Zn2GeO4 in I-42d, at 2.5 GPa / HSE06 hybrid DFT / volume 12.0 Å³ per atom [observed: Zn2GeO4 (R-3) at ambient pressure: volume = 13.41 Å³/atom (diffraction)]
Ba2PbUO6 in Fm-3m / HSE06 hybrid DFT / volume 17.9 Å³ per atom
Co4Pd3 in R-3m / r2SCAN meta-GGA / volume 12.8 Å³ per atom
Pb2H3I in P-3m1 / r2SCAN meta-GGA / volume 19.5 Å³ per atom